Calculated properties

Measurements on BaS (Fm-3m) find a bulk modulus of 55.1 GPa (high-pressure X-ray diffraction). With GGA-PBE, we obtain for rock-salt barium sulfide a B_0 of 42 GPa.

Calculations on intermetallic Ti2CuAl2 (No. 160) with PET-OMat-S (machine-learned potential) yield a B_0 of 99 GPa.

Calculations on Pb7S4Se3 (No. 160) with PET-OMat-S (machine-learned potential) yield a B_0 of 48 GPa.

With GGA-PBE, we obtain for double perovskite AgAsCl6Cs2 (No. 225) a B_0 of 25 GPa.

With MACE-MPA-0 (machine-learned potential), we obtain for W2MoO9 (Cmmm) a B_0 of 159 GPa.

In the lab, InN (Fm-3m) shows a bulk modulus of 170 GPa (rocksalt). Calculations on rock-salt indium nitride with DFT-LDA yield a B_0 of 194 GPa.

With PET-OMat-S (machine-learned potential), we obtain for MnPtAs (manganese platinum arsenide) (No. 216) a B_0 of 113 GPa.

With PET-OMAD-S (machine-learned potential), we obtain for intermetallic Li2MgBi (No. 123) a B_0 of 31 GPa.

Calculations on intermetallic ZnTi (No. 221) (constrained to the ZnLi lattice) with r²SCAN yield a B_0 of 164 GPa.

With GGA-PBEsol, we obtain for intermetallic Mg3Al (No. 221) a B_0 of 47 GPa.

Calculations on SiHfCN (P4/mmm) with GGA-PBE yield a B_0 of 195 GPa.

Calculations on Hf2ZrTaN4 (hafnium zirconium tantalum nitride) (No. 65) with PET-OMat-S (machine-learned potential) yield a B_0 of 271 GPa.

Calculations on intermetallic CoPtPdRu (No. 47) with PET-OMat-S (machine-learned potential) yield a B_0 of 204 GPa.

With MACE-MPA-0 (machine-learned potential), we obtain for ordered PtGe0.5Si0.5 (No. 26) a B_0 of 170 GPa.

With MACE-MPA-0 (machine-learned potential), we obtain for IrNi3Ge4 (iridium nickel germanide) (No. 11) a B_0 of 131 GPa.

Calculations on Hg2SSe3Zn2 (No. 6) with SevenNet-l3i5 (machine-learned potential) yield a B_0 of 50 GPa.